- Mn7CuO8 (space group P4/mmm), on the lattice of Mg7CuO8: r²SCAN ⟨dNN⟩ 2.062 angstrom, average of the 6 shortest interatomic distances from the Mn site 2.099 angstrom
- rhombohedral BaRh2Sn (space group R-3m): LDA+SOC electronic density of states near the Fermi level (within about 0.2 eV) 0.694 states/eV per atom, mean Fermi speed 4.326 10⁵ m/s
- trigonal Mo2V2STe7 (space group P3m1): rev-vdW-DF2 electronic density of states near the Fermi level (within about 0.4 eV) 0.477 states/eV per atom, electron spin polarization in an energy window around EF -10.67 %, maximum local spin moment 0.810 μ_B
- tetragonal Cu2ScAlSe4 (space group I-42m): GGA-PBEsol calculated minimum direct band gap 1.246 eV
- trigonal Eu2H3Cl (space group P-3m1), +1.6% equibiaxial strain in (0001): r²SCAN magnetic moment per atom 2.33 μB per atom
- SrLa2Te2F4 (space group I4/mmm): GGA-PBEsol (remark: without LO-TO splitting) highest-frequency Γ mode without LO–TO splitting 356 1/cm
- orthorhombic Cd3HgTe4 (space group Fmm2): GW (G₀W₀@r²SCAN) calculated E_gap 1.14 eV [measured: Cd0.75Hg0.25Te (alloy, F-43m): optical gap 1.15 eV (film, electrodeposited as x = 0.72, annealed at 300 C with Hg loss, optical absorption)]
- orthorhombic BaSi2: HSE calculated minimum direct band gap 1.470 eV [measured: BaSi2 (Pnma): smallest direct gap 1.39 eV (film, 500 nm, 295 K, direct absorption edge from photocurrent spectrum)]